According to GFN1-xTB (tight binding), Ag4FCl3 in P4/mmm ((110)-plane biaxial strain: +1%, cell clamped out of plane) has a hole conductivity effective mass (directional harmonic mean) of 0.999 m_0, a strain energy of 1.791 meV/atom and a half-trace of the in-plane stress tensor (compression negative) of 1.371 GPa. According to PBEsol, monoclinic Ag2Te has a K0 of 71 GPa. Experimentally, it has a bulk modulus of 66.48 GPa (monoclinic beta-Ag2Te, powder, 300 K, high-pressure XRD). According to PBE, Zr5CoAl3 in P6_3/mcm has an atomic volume of 19.6 A^3/atom. According to LDA, PbMg4SeTe4 in R3m has a ΔHf of -0.71 eV atom⁻¹. According to PET-OMAD-S (machine-learned potential), Zr3ScN in Pm-3m (under 1.5 GPa) has an atomic volume of 18.1 A^3/atom. According to PBE, beta-Si3N4 ((10-10)-plane biaxial strain: +2%, cell clamped out of plane) has a hole conductivity effective mass (directional harmonic mean) of 1.037 m_0, a strain energy of 14.26 meV/atom and a half-trace of the in-plane stress tensor (compression negative) of 10.50 GPa. According to LDA, MgSn2O4 in R3m has an atomic volume of 13.4 A^3/atom. According to r2SCAN+SOC, orthorhombic WP (under 3 GPa) has a DOS near EF (about ±0.2 eV) of 0.374 states/eV per atom. At the revPBE level, ZrTi3Si2Ge2 in Pm shows a DOS near EF (about ±0.2 eV) of 0.386 states/eV per atom. At the LDA level, Ti3Sn in Cmcm (+2% uniaxial strain along [010]) shows a calculated band gap of 0.00 eV. According to r2SCAN, AgCu2Ga in P4/mmm (biaxially strained by +2% in the (001) plane) has an atomic volume of 13.8 A^3/atom. According to GFN1-xTB (tight binding), GeBi4Te7 in P-3m1 (biaxially strained by +0.5% in the (0001) plane) has an atomic volume of 29.0 A^3/atom. According to PBEsol, ordered Mg0.4Zn0.6O in R3m (biaxially strained by -0.75% in the (11-20) plane) has a CBM effective mass of 0.22 m_0. According to PBE+SOC, TaMo2N3 in P63/mmc has a ΔHf of -0.55 eV atom⁻¹. According to PBE, ZrFeH2 in Cmmm (with the lattice vectors of TiFeH2) has a mean distance to the closest neighbouring atom of 1.844 Å and an average nearest-neighbor distance at the 7-coordinate Zr site of 2.076 Å. According to PBE+U, Sr2FeSb2O8 in C2/m has an a-axis lattice constant of 12.51 Å, a cell parameter along the b axis of 5.639 Å, a length of lattice vector c of 7.288 Å and a conventional unit-cell parameter β of 114.4 deg. At the rVV10 level, SnZnS2 in Pm (-1% [100] uniaxial strain) shows a strain energy of 0.157 meV/atom and a uniaxial stress (+ tensile, − compressive) of -0.202 GPa. According to PBEsol, ordered Ga0.5Al0.5P0.875As0.125 in P3m1 (-0.5% [0001] uniaxial strain) has an a-axis lattice constant of 3.870 Å, a length of lattice vector c of 25.32 Å, a density ρ of 3.432 g/cm³, a mean distance to the closest neighbouring atom of 2.364 Å, a shortest P–neighbor distance in the first coordination shell of 2.352 Å and a largest P–ligand distance in the first coordination shell of 2.371 Å. According to PBEsol, Ag2Al3 in P-3m1 (-4.5% [0001] uniaxial strain) has a calculated band gap of 0.00 eV. At the PET-OMAD-S (machine-learned potential) level, NaNb4O5F in P4/mmm (-1% biaxial strain in the (001) plane) shows an atomic volume of 12.7 A^3/atom. According to optB88-vdW, VZrS2Te2 in P-6m2 (with the lattice vectors of WZrS2Te2) has a net spin moment of 0.11 μB/atom. At the PBEsol level, SrCuOSe in Cmcm shows an atomic volume of 19.7 A^3/atom. According to PBEsol, a sheet of InTe (on the lattice of InSe) has an E_vac − E_VBM of 4.78 eV. According to PBE, zinc-blende InSb in F-43m (-2% biaxial strain in the (111) plane) has a lowest zone-center optical phonon frequency (negative if imaginary) of 168.9 cm⁻¹. According to PBE+D3, hexagonal CdSe (+3% [0001] uniaxial strain) has a strain energy of 4.054 meV/atom and a uniaxial stress (+ tensile, − compressive) of 1.661 GPa. At the PBEsol level, ScInO3 in R3c ((10-10)-plane biaxial strain: +1%, cell clamped out of plane) shows a mean distance to the closest neighbouring atom of 2.083 Å, a shortest In–neighbor distance in the first coordination shell of 2.138 Å and a largest In–ligand distance in the first coordination shell of 2.286 Å. At the r2SCAN level, AuCu3-type ScGa3 shows an a-axis lattice constant of 4.075 Å, a density ρ of 6.236 g/cm³ and a mean distance to the closest neighbouring atom of 2.881 Å. Experimentally, it has a = 4.095 Å (AuCu3 type). According to PBEsol, HoNiSb in F-43m has an atomic volume of 20.5 A^3/atom. Experimentally, it has a volume of 20.74 Å³/atom (diffraction). According to PBEsol, Cs2Pt3S2Se2 in Fmm2 (+3% [100] uniaxial strain) has a hole conductivity effective mass (directional harmonic mean) of 1.022 m_0, a strain energy of 3.046 meV/atom and a uniaxial stress (+ tensile, − compressive) of 1.207 GPa. According to PBEsol, cubic perovskite BaMoO3 in Pm-3m (+2% biaxial strain in the (110) plane) has a DOS near EF (about ±0.2 eV) of 0.379 states/eV per atom, a strain energy of 9.276 meV/atom and a half-trace of the in-plane stress tensor (compression negative) of 6.045 GPa. According to SevenNet-l3i5 (machine-learned potential), ZrNb2Mo3Co7 in R3m has a G_Hill of 66.86 GPa, a polycrystalline Young's modulus (Hill) of 182.6 GPa, an elastic tensor component C11 of 318.9 GPa, an elastic tensor component C12 of 175.6 GPa, an elastic tensor component C13 of 176.3 GPa and an elastic tensor component C33 of 348.6 GPa. At the PBEsol level, Ir2Cu in I4/mcm (biaxially strained by +1% in the (001) plane) shows an a-axis lattice constant of 6.178 Å, a length of lattice vector c of 4.273 Å, a density ρ of 18.24 g/cm³, a mean distance to the closest neighbouring atom of 2.395 Å, a shortest Ir–neighbor distance in the first coordination shell of 2.524 Å and a largest Ir–ligand distance in the first coordination shell of 2.823 Å.